Task: estimate the r²SCAN result for Mn2SeI2 in I-4m2.
Answer: net moment 0.00 μB/atom

Task: estimate the r2SCAN0 result for LiRaF3 in P63/mmc.
Answer: volume 13.4 Å³/atom

Q: What does r2SCAN+rVV10 give for Mn2KAsTe in I4mm?
A: The net moment is 0.00 μB/atom.

Q: What does r²SCAN give for Li2KRbO2 in P4/nmm?
A: The volume is 14.3 Å³/atom.

Q: What does r²SCAN give for IrCoThSi2 in P4/nmm (NM calculation)?
A: The computed band gap is 0.00 eV.

Task: estimate the r²SCAN result for ThY2S4 in Cmmm.
Answer: density 5.18 g/cm³, energy above competing phases 106 meV/atom, cohesive energy 5.94 eV/atom and states at Fermi level 0.40 per eV per atom

Q: What does r2SCAN+rVV10 give for SrGe2Br4 in P-3m1?
A: The density is 3.97 g/cm³, the energy above competing phases is 71 meV/atom and the cohesive energy is 3.49 eV/atom.

Q: What does r²SCAN give for Li6NI3 in I4/m?
A: The net moment is 0.00 μB/atom.

Q: What does r²SCAN give for Rb4Au2Te in I4/mmm?
A: The net moment is 0.00 μB/atom.

Task: estimate the r²SCAN result for ZnBa2 in I4/mmm.
Answer: density 4.30 g/cm³, cohesive energy 2.00 eV/atom and states at Fermi level 1.08 per eV per atom

Q: What does r²SCAN give for cobalt monoboride in R-3m?
A: The energy of formation is 0.00 eV/atom.

Q: What does PBE give for VCuRb2S4 in Fddd?
A: The volume is 27.9 Å³/atom.
As measured, VCuRb2S4 (Fddd) has a volume of 26.55 Å³/atom (293 K, diffraction).

Task: estimate the r2SCAN+rVV10 fit to orders, Monte Carlo result for Mn2SeS in P-6m2 (transition: Néel).
Answer: Néel temperature by the fit to orders 544 K

Q: What does r2SCAN+rVV10 give for TaPO2N2 in I4_1md?
A: The computed band gap is 2.22 eV.

Q: What does r2SCAN+rVV10 give for Cu2Ni6O7(OH)2 in C2/m?
A: The volume is 8.7 Å³/atom.

Q: What does HSE06 give for AlRbH2 in Cmcm?
A: The computed least direct gap is 1.64 eV.